Q: What does r2SCAN+U, scaled to measurement give for ordered Cd0.5Zn0.5S (P-4m2)?
A: The r2SCAN+U-derived photon energy of Mn(II) emission is 2.23 eV.

Task: estimate the r2SCAN result for CaV4O9 (P4/n).
Answer: computed electronic band gap 1.73 eV

Task: estimate the TASK result for Ga4TiO8 (C2/m).
Answer: computed electronic band gap 3.46 eV

Q: What does r2SCAN+rVV10 give for Ba2Ga3Ge (P-6m2)?
A: The density ρ is 5.53 g/cm³, the E_compound − E_competing phases is 32 meV per atom, the cohesive energy is 3.55 eV atom⁻¹ and the electronic density of states at the Fermi level N(E_F) is 0.53 per eV per atom.

Q: What does BEEF-vdW, on RPBE's structures give for Hf2Ti3C4(001) surface (C2/m)?
A: The energy of adsorption E_ad of hydrogen at the BEEF-vdW level is -1.19 eV.

Task: estimate the derived from HSE06, and from the study of self-trapping (r2SCAN, with the carrier's self-interaction removed), with any spin-orbit correction result for Mg2ZnO3 (Immm).
Answer: computed bandgap with any SOC correction, minus the depth of the hole polaron level 3.64 eV

Q: What does r2SCAN give for a V_Mg^{0} center in LuMg2Ir (Cmcm) (Mg-rich)?
A: The E_f is 1.62 eV.

Task: estimate the r2SCAN result for Nd2Ti2O7 (Fd-3m).
Answer: atomic volume 12.5 Å³ per atom
When Nd2Ti2O7 (P21) is measured, the volume is 12.26 Å³/atom (293 K, diffraction).

Task: estimate the r2SCAN+rVV10 result for rock-salt SrO (Fm-3m).
Answer: E_form -3.04 eV atom⁻¹
In experiments on it, the formation enthalpy is -141.2 kcal/mol (heat of oxidation per mole of metal).

Task: estimate the r2SCAN result for Mg2GeSiN4 (Pmn21).
Answer: modulus of rigidity (G) 93 GPa and E-modulus 236 GPa

Task: estimate the HSE06 result for PbSnTeSe (R3m).
Answer: computed smallest valence-to-conduction band separation at the same k-point 0.41 eV

Task: estimate the the study of adsorption in the RPA (on RPBE's orbitals and structures) result for Sm2Ir2Ge(112) surface (Immm).
Answer: RPA energy of CO bound to a single surface atom minus that at its lowest-energy other site 0.27 eV